At the r2SCAN+rVV10 level, a Pt atom occupying a vanadium lattice site in vanadium ditelluride (P-3m1) (1 of 9 replaced) shows a substitutional energy of -0.18 eV.
At the AM05 level, a neutral Pb-on-S antisite in MgPb2SSe2 (P3m1) (24-atom cell) (remark: doubtful: the moment doesn't fit the electron count, so bands are partly filled on this k-mesh) shows a net spin magnetisation per cell of 1.665 μ_B and a largest on-site spin moment of 0.297 μ_B.
According to r²SCAN, Cr2Ti2WC5 (R-3m) has a unit-cell parameter a of 3.025 Å and a unit-cell parameter c of 36.52 Å.
According to LDA, the W2IrPt(110) surface (P4/mmm) (9.6 Å thick layer) has a WF of 5.08 eV.
At the vdW-DF-C09 level, rhombohedral chromium(III) chloride shows a net magnetic moment μ of 0.75 μB/atom. When it is measured, the saturation moment per atom is 0.72 μB (in a saturating field, magnetometry).
According to PBEsol, Rh2NiPtGe2 (P-4m2) has a cell volume per atom of 15.0 Å3/atom.
According to r2SCAN+SOC, a Bi atom occupying a Zr lattice site (site 1 of 2) in Zr2Ti3NbN6 (P3m1) (1 of 8 replaced) has a substitutional energy of 8.22 eV.
At the HSE06 level, a S atom occupying a P lattice site in Rb2K2HgP2 (R-3m) (1 of 8 replaced) shows a theoretical largest eigenvalue gap in the neighborhood of the Fermi level of 0.940 eV and a largest on-site spin moment of 0.019 μ_B.